Mg3ZnGa2P2N8 in P1; r²SCAN; atomic volume 10.9 Å^3/atom
PtCo2W in Cmcm; r²SCAN; atomic volume 12.6 Å^3/atom
MnCo2Sn in Fm-3m; GGA-PBEsol; atomic volume 12.8 Å^3/atom; vs measured: volume 13.57 Å³/atom (diffraction)
Zn2LiCu2Au4 in C2/m; PET-OMAD-S (machine-learned potential); atomic volume 14.4 Å^3/atom